Crystal	Space group	Case	Functional	Remark	Workfunction [eV]	observed
WMo2(0001) surface	P-3m1, #164	film thickness 13.6 Å	DFT-PBEsol	-	4.15	-
MgAl(10-10) surface	R-3m, #166	film thickness 6.1 Å	DFT-PBE	-	3.86	-
TiTaNb2C4(110) surface	P4mm, #99	film thickness 11.1 Å	DFT (LDA)	-	3.92	-
ZrN(10-10) surface	P63/mmc, #194	film thickness 8.2 Å	DFT (r2SCAN)	-	3.97	ZrN (Fm-3m): work function 3.9 eV
Ti5MoN6(100) surface	C2/m, #12	film thickness 8.9 Å	BLYP	-	2.77	-
TaSe2	P63/mmc	sheet, 5 layers	DFT (LDA)	-	5.68	TaSe2 (P63/mmc): work function 5.5 eV (film, 4 layers, in-situ ultraviolet photoemission)
WTiO4(100) surface	Cmmm, #65	film thickness 13.3 Å	DFT-PBE	-	4.78	-
GeScSbSe4	R3m, #160	isolated sheet, 2-layer-thick film	vdW-DF-cx	doubtful	4.98	-
HfSnTeSSe2	-	sheet	DFT-PBEsol	doubtful	5.61	-
InSbTe3	R3m	sheet, 2 layers	optB88-vdW	-	4.74	-
Cu2TlS2	I4/mmm	(101) surface, 7.1 Å film	DFT (r2SCAN)	-	5.42	-
ordered Ta0.5Nb0.5N(100) surface	Imm2, #44	film thickness 5.9 Å	rev-vdW-DF2	-	4.44	-
rock-salt CdO(001) surface	-	film thickness 14.1 Å	DFT-PBEsol	doubtful	4.94	-
γ-TiCu(100) surface	-	film thickness 7.8 Å	DFT-PBE	-	3.55	-
Pb	-	thin film exposing the (0001) face, approx. thickness 15 Å, Ge instead of the outermost Pb	PW91	-	4.45	-
CuSe2	Pnnm	(100) surface, 10.1 Å film	DFT (r2SCAN)	-	5.20	-